Compound  Space group  Case  expt.  Method  Remark  Result
(11-20) PbCdSSe surface  #160  8.2 Å thick layer  -  DFT-PBEsol  -  calculated electronic band gap 1.2 eV
(10-10) Ga<sub>2</sub>AlIn<sub>3</sub>P<sub>3</sub>As<sub>3</sub> surface  #157  12.3 Å thick layer  -  DFT-PBE  -  calculated minimum direct band gap 1.015 eV
(100) MnP-type PtGe surface  -  11.5 Å thick layer  -  DFT-PBE  -  E<sub>vac</sub> − E<sub>F</sub> 4.8 eV
lautite (CuAsS)  -  -  -  DFT (LDA)  -  density of states within about 0.4 eV of the Fermi energy 0.084 states/eV per atom
Cu<sub>3</sub>Ni<sub>2</sub>  #12  -  -  EAM (force field)  -  bulk modulus K 154 GPa
NbTiSr<sub>2</sub>O<sub>6</sub>  #87  yttrium incorporated on the strontium sublattice (YSr), x_Y = 25%  -  DFT-PBEsol  -  density of states within about 0.4 eV of the Fermi energy 0.308 states/eV per atom
(001) Li<sub>4</sub>NF surface  #88  7.4 Å thick layer  -  LAK  -  E<sub>vac</sub> − E<sub>CBM</sub> 1.7 eV
monoclinic InSe  #12  2D slab, 2L  -  PBE+D3(BJ)  -  IP 5.5 eV
AgKSb<sub>2</sub>S<sub>4</sub>  #5  -  -  DFT-PBE  -  reciprocal of the direction-averaged inverse hole effective mass 0.569 mₑ
spinel Si<sub>3</sub>N<sub>4</sub>  -  -  formation enthalpy -776 kJ/mol, or -1.149 eV/atom (powder, oxide melt drop solution calorimetry)  DFT-PBE  doubtful: it includes the strain energy of another functional's geometry  formation energy from the elements -1.0 eV atom⁻¹
NbTaCN  #156  phosphorus incorporated on the carbon sublattice (PC), 1 in every 9 substituted  -  DFT-PBEsol  -  lattice parameter along the a axis 3.032 Å; lattice constant c 5.500 Å; average distance from the dopant site to its 6 nearest neighbors 2.344 Å; lattice volume change on a per-atom basis 2.488 %
In3GaS4  Pm  -  -  r2SCAN+D3(BJ)  -  formation energy from the elements -0.8 eV atom⁻¹